Calculated properties

Hf2GeSiO8 (I-4, no. 82)
functional: DFT (r2SCAN)
remark: doubtful: it includes the strain energy of another functional's geometry
energy of formation: -3.17 eV/atom

In6N2P2SbAs (P3m1, no. 156), 1 + 1 superlattice
functional: DFT (r2SCAN)
remark: doubtful: it includes the strain energy of another functional's geometry
energy of formation: -0.03 eV/atom

HCdOCl (P63mc, no. 186)
functional: SevenNet-0 (machine-learned potential)
energy of formation: -1.16 eV/atom
experimental value: formation enthalpy -498 kJ/mol, or -1.29 eV/atom (powder, 298 K, observed value from the National Bureau of Standards thermochemical tables)

SrMg2Bi2 (P-3m1, no. 164)
functional: rSCAN
remark: doubtful: it includes the strain energy of another functional's geometry
energy of formation: -0.76 eV/atom

ScInGa2O6 (P-3m1, no. 164), 1 + 1 superlattice
functional: DFT (PBE)
energy of formation: -2.21 eV/atom

Lu2Au2SnGe (P3m1, no. 156), 1 + 1 superlattice
functional: optB88-vdW
energy of formation: -0.69 eV/atom

TiWAl2Co2 (Imm2, no. 44), 1 + 1 superlattice
functional: DFT (PBEsol)
remark: doubtful: it includes the strain energy of another functional's geometry
energy of formation: -0.31 eV/atom

Ag3Au3InSn (P-6m2, no. 187), 3 + 3 superlattice
functional: DFT (r2SCAN)
energy of formation: -0.06 eV/atom